We ran PBEsol on V₄Mn₅Os (Cmmm) and found that its incompressibility is 263 GPa.
We ran PBEsol on ordered Cd₀.₇₅Zn₀.₂₅O (Pm) and found that its volume per atom is 14.9 Å3/atom.
When Ba₂AgP (R3m) is calculated with r2SCAN, the enthalpy of formation is -0.78 eV/atom.
When SrZrO3 (Imma) is calculated with HSE06, the theoretical band-gap energy is 5.16 eV.
We ran r2SCAN+rVV10+SOC on CoC2N2S2 (C2/m) and found that its largest on-site spin moment is 2.538 μ_B and its maximum absolute local orbital moment is 0.083 μ_B. Experimentally, it has an ordered moment of 3.018 μB (for Co, 1.5 K, powder neutron diffraction).
We ran GFN1-xTB (tight binding) on Sn₄Ge₇Si (P3m1) (-1% (0001) biaxial strain) and found that its elastic strain energy is 1.825 meV atom⁻¹ and its average in-plane stress (σ_xx + σ_yy)/2 (tensile > 0) is -1.027 GPa.
We ran PBEsol on Mo₃IrAgAl₃ (P3m1) and found that its single-crystal elastic constant C44 is 42.13 GPa, its Poisson's ratio ν_H in the Hill approximation is 0.344, its longitudinal wave velocity of the polycrystalline aggregate is 5.309 km s⁻¹, its polycrystalline shear wave velocity is 2.592 km s⁻¹ and its θ_D from elastic constants is 342.8 K.
When La₂Ir₂Ni (Immm) ((001) plane strained biaxially by +4.5%, remaining dimensions unchanged) is calculated with r2SCAN, the lowest zone-center optical phonon frequency (negative if imaginary) is 43.52 cm-1.
When ordered Ga₀.₂Al₀.₈P (I4̄) is calculated with r2SCAN, the theoretical band-gap energy is 1.92 eV.
When Ba₃PtAu₂Sb₃ (R32) is calculated with PET-OMat-S (machine-learned potential), the Voigt–Reuss–Hill shear modulus is 21.44 GPa, the Hill-averaged Young's modulus is 56.27 GPa, the single-crystal elastic constant C11 is 95.08 GPa, the single-crystal elastic constant C12 is 49.49 GPa, the single-crystal elastic constant C13 is 27.04 GPa and the single-crystal elastic constant C33 is 67.19 GPa.
When GaInAsN (P3m1) is calculated with PET-OMat-S (machine-learned potential), the enthalpy of formation is 0.08 eV/atom.
We ran r2SCAN on Ta2VMoGa2 (P-4m2) (remark: without LO-TO splitting) and found that its highest Γ-point phonon frequency is 303 cm-1.